First-principles data

rock-salt MgSe (Fm-3m), +3.6% shear deformation between [110] and [001]
functional: GLLB-SC
theoretical energy band gap: 3.7 eV
experiment: unstrained MgSe (zinc blende, F-43m): band gap 4.05 eV (300 K)

Cs<sub>3</sub>RbTe<sub>2</sub> (P-4m2)
functional: LDA
theoretical energy band gap: 1.5 eV

Cu<sub>2</sub>GaAlO<sub>4</sub> (P-3m1), P = 4 GPa
functional: r2SCAN
theoretical energy band gap: 1.8 eV
experiment: CuAl0.5Ga0.5O2 (alloy, R-3m) at ambient pressure: band gap 2.84 eV (optical absorption)

Sr<sub>2</sub>NiO<sub>2</sub>F<sub>2</sub> (I4/mmm)
functional: BLYP
theoretical energy band gap: 0.0 eV